Computed values

As2 Ba3 Be3 H3 P1 (R3) by LC-ωPBE → calculated minimum direct band gap 7.048 eV
Pb4 S4 Se1 Zn1 (R3m) by r²SCAN → orientationally averaged effective hole mass (harmonic average) 0.427 m_e
Mo1 Ni7 (P6̄m2), +0.5% biaxial strain parallel to (0001) by EAM (force field) → atomic volume 11.6 A^3/atom
Cd1 Li2 S2 Se2 Si1 (Fmm2) by GGA-PBEsol → ΔEf -0.89 eV atom⁻¹
Ag3 Ga2 Sr1 (P6/mmm) by rMS-RPBEl → atomic volume 21.0 A^3/atom
Cu1 Fe1 O3 (R3̄) by GGA-PBEsol → bulk modulus B 189 GPa
CoPtNi2Ge2 (P4mm), on the lattice of PdPtNi2Ge2 by r²SCAN → nearest-neighbor distance averaged over all atoms 2.383 Å, average Co-site bond length (13 nearest neighbors) 2.831 Å
Hg6 S3 Se2 Te1, free-standing 2D crystal, in-plane εxx = εyy = +1.6% by HSE06@PBE (remark: doubtful) → ionization potential (IP) 5.81 eV
TiMo3Se2Te6 (P3m1), -1.5% biaxial strain in the (0001) plane by r²SCAN → density of electronic states g(E) within roughly 0.4 eV on either side of the Fermi level 0.302 states/eV per atom
Ir2 Sn1 (Pnma) by r²SCAN → atomic volume 16.0 A^3/atom
Cu2 Mn1 Pt2 (R3̄m) by HISS (remark: not the ground state) → net spin moment 0.92 μB per atom
vanadyl arsenate (VAsO₅) (P4/nmm) by SevenNet-0+D3(BJ) (machine-learned potential) → atomic volume 12.9 A^3/atom [expt.: VAsO5 (P21/c): volume 11.92 Å³/atom (298 K, diffraction)]
Hf5ZrC2P2 (Amm2) by r2SCAN+SOC → density of electronic states g(E) within roughly 0.2 eV on either side of the Fermi level 0.338 states/eV per atom
Mg1 Pd2 Pt5 (I4/mmm) by HSE06 → calculated band-gap energy 0.00 eV
C2 Mn1 Sc1 (P4/nmm) by r²SCAN → calculated band-gap energy 0.00 eV
Cu2 Ge1 Sc2 Se8 Si1 (C2) by GGA-PBEsol → atomic volume 25.0 A^3/atom